Simulation summary

formula  space group  case  functional  remark  result  experimental value
Co₂RuMo₃Si₃  No. 156  point defect Ga_Si (next to 3 Co, 3 Mo, 1 Ru and 3 Si), 1/12 substitution  DFT-LDA  -  density of electronic states g(E) within roughly 0.4 eV on either side of the Fermi level 0.605 states/eV per atom  -
CuZr₄As  No. 124  point defect Au_Cu, 1/4 substitution  HSE06 hybrid DFT  -  density of electronic states g(E) within roughly 0.4 eV on either side of the Fermi level 0.661 states/eV per atom  -
Pd₄Ru₃  No. 12  -  r²SCAN+SOC  -  density of electronic states g(E) within roughly 0.4 eV on either side of the Fermi level 1.177 states/eV per atom  -
Ti₃Nb₂C₅  No. 166  neutral point defect V_Ti (site 1 of 2), 40-atom supercell  DFT (PBEsol)  doubtful: the cell's symmetry or starting geometry may have kept it from a lower structure  density of electronic states g(E) within roughly 0.4 eV on either side of the Fermi level 0.291 states/eV per atom  -
AlAu₂Ca  No. 62  -  DFT-LDA  -  density of electronic states g(E) within roughly 0.4 eV on either side of the Fermi level 0.349 states/eV per atom  -
ZnCuAs  No. 216  -  HSE03  -  density of electronic states g(E) within roughly 0.4 eV on either side of the Fermi level 0.194 states/eV per atom  -
SnAgLu  No. 189  point defect Au_Ag, with 16.7% gold  MS-B86bl  -  density of electronic states g(E) within roughly 0.4 eV on either side of the Fermi level 0.185 states/eV per atom  -
Pd₉HfMg₂  No. 123  point defect Zn_Mg, 1/4 substitution  DFT (PBEsol)  -  density of electronic states g(E) within roughly 0.4 eV on either side of the Fermi level 0.785 states/eV per atom  -
FeNi  No. 160  -  DFT-LDA  -  density of electronic states g(E) within roughly 0.4 eV on either side of the Fermi level 1.336 states/eV per atom; spin polarization P close to the Fermi level -26.09 %; largest on-site spin moment 2.404 μB  FeNi (alloy, Fm-3m): ordered moment 2.6 μB (for Fe, neutron diffuse scattering)
Ni₂NbTaSi₄  No. 99  -  HSE03  -  density of electronic states g(E) within roughly 0.4 eV on either side of the Fermi level 0.279 states/eV per atom; spin polarization P close to the Fermi level -29.03 %; largest on-site spin moment 0.532 μB  -
Ca₅Ge₃  No. 140  point defect As_Ge (9-fold site), 1/12 substitution  DFT-LDA  -  density of electronic states g(E) within roughly 0.4 eV on either side of the Fermi level 0.372 states/eV per atom  -
A15 SnNb₃  -  point defect Fe_Sn, 1/8 substitution  HSE06 hybrid DFT  -  density of electronic states g(E) within roughly 0.4 eV on either side of the Fermi level 0.785 states/eV per atom; spin polarization P close to the Fermi level -18.45 %; total magnetization of the cell 2.066 μB  -
Al₄TaHf  No. 216  -  HSE06 hybrid DFT  -  density of electronic states g(E) within roughly 0.4 eV on either side of the Fermi level 0.356 states/eV per atom  -
GaCu₂Hf₂  No. 127  neutral point defect V_Cu, 30-atom supercell  r2SCAN meta-GGA  -  density of electronic states g(E) within roughly 0.4 eV on either side of the Fermi level 0.584 states/eV per atom  -
HfRhSi  Pnma  -  GAM  -  density of electronic states g(E) within roughly 0.4 eV on either side of the Fermi level 0.639 states/eV per atom  -
ZnPt₉Fe₂  No. 123  -  r2SCAN meta-GGA  -  density of electronic states g(E) within roughly 0.4 eV on either side of the Fermi level 0.681 states/eV per atom; spin polarization P close to the Fermi level -3.66 %; largest on-site spin moment 3.584 μB  -
Rh₃Ca₂As  No. 166  neutral point defect Hᵢ, 24-atom supercell  SOGGA  -  density of electronic states g(E) within roughly 0.4 eV on either side of the Fermi level 0.537 states/eV per atom  -
Ru₂CaSrO₆  No. 38  point defect Cl_O (site 2 of 4), 1/18 substitution  HSE06 hybrid DFT  -  density of electronic states g(E) within roughly 0.4 eV on either side of the Fermi level 0.250 states/eV per atom  -
Ni₃Pt₂Fe₃Mn₂  No. 99  -  DFT (PBEsol)  not the ground state  density of electronic states g(E) within roughly 0.4 eV on either side of the Fermi level 1.074 states/eV per atom; spin polarization P close to the Fermi level -7.13 %; largest on-site spin moment 2.731 μB  -
TiTaCr4  F-43m  neutral Ti vacancy, 24-atom cell  HISS  -  density of electronic states g(E) within roughly 0.4 eV on either side of the Fermi level 0.492 states/eV per atom  -
NbTaC  No. 156  point defect Sc_Nb (site 4 of 5), with 6.67% scandium  r2SCAN meta-GGA  -  density of electronic states g(E) within roughly 0.4 eV on either side of the Fermi level 0.353 states/eV per atom  -
Rh₅PtNb₂  No. 42  near configuration  DFT (PBEsol)  doubtful: the average over energy may be far from the value at the Fermi level itself, and can even change the other way  density of electronic states g(E) within roughly 0.4 eV on either side of the Fermi level 0.586 states/eV per atom  -
Co₁₂Mo₂WNb  No. 44  -  r2SCAN meta-GGA  -  density of electronic states g(E) within roughly 0.4 eV on either side of the Fermi level 0.644 states/eV per atom; spin polarization P close to the Fermi level -4.20 %; largest on-site spin moment 0.748 μB  -
AlHf₃C₂ MAX phase  -  neutral point defect V_Hf (6-fold site), 36-atom supercell  DFT-LDA  -  density of electronic states g(E) within roughly 0.4 eV on either side of the Fermi level 0.310 states/eV per atom  -
Y6AlTe2  P-62m  -  r²SCAN+SOC  -  density of electronic states g(E) within roughly 0.4 eV on either side of the Fermi level 1.200 states/eV per atom  -
Pt₉CrSc₂  No. 123  -  DFT (PBEsol)  -  density of electronic states g(E) within roughly 0.4 eV on either side of the Fermi level 0.788 states/eV per atom; spin polarization P close to the Fermi level 34.49 %; largest on-site spin moment 2.609 μB  -
Ir₂SnO₆  No. 12  -  r²SCAN+rVV10  -  density of electronic states g(E) within roughly 0.4 eV on either side of the Fermi level 0.551 states/eV per atom  -
Al₃Ni₂Ru  No. 164  neutral point defect V_Ni, 36-atom supercell  HSE06 hybrid DFT  -  density of electronic states g(E) within roughly 0.4 eV on either side of the Fermi level 0.328 states/eV per atom  -
fcc Rh  -  neutral point defect Hᵢ, 27-atom supercell  r2SCAN meta-GGA  -  density of electronic states g(E) within roughly 0.4 eV on either side of the Fermi level 1.327 states/eV per atom  -
CuFeAg₂As₂O₈  No. 81  -  r2SCAN meta-GGA  -  density of electronic states g(E) within roughly 0.4 eV on either side of the Fermi level 0.174 states/eV per atom; spin polarization P close to the Fermi level -99.49 %; largest on-site spin moment 3.609 μB; energy relative to the composition-weighted average of AgCuAsO₄ and AgFeAsO₄ in their I4̄ forms -4.647 meV per atom  -
ZrHfCS  No. 186  point defect Br_S, 1/8 substitution  DFT (PBEsol)  -  density of electronic states g(E) within roughly 0.4 eV on either side of the Fermi level 0.247 states/eV per atom  -
Sc₃Mg₅  No. 65  neutral point defect V_Sc (14-fold site), 32-atom supercell  v2-sregTM  -  density of electronic states g(E) within roughly 0.4 eV on either side of the Fermi level 0.881 states/eV per atom  -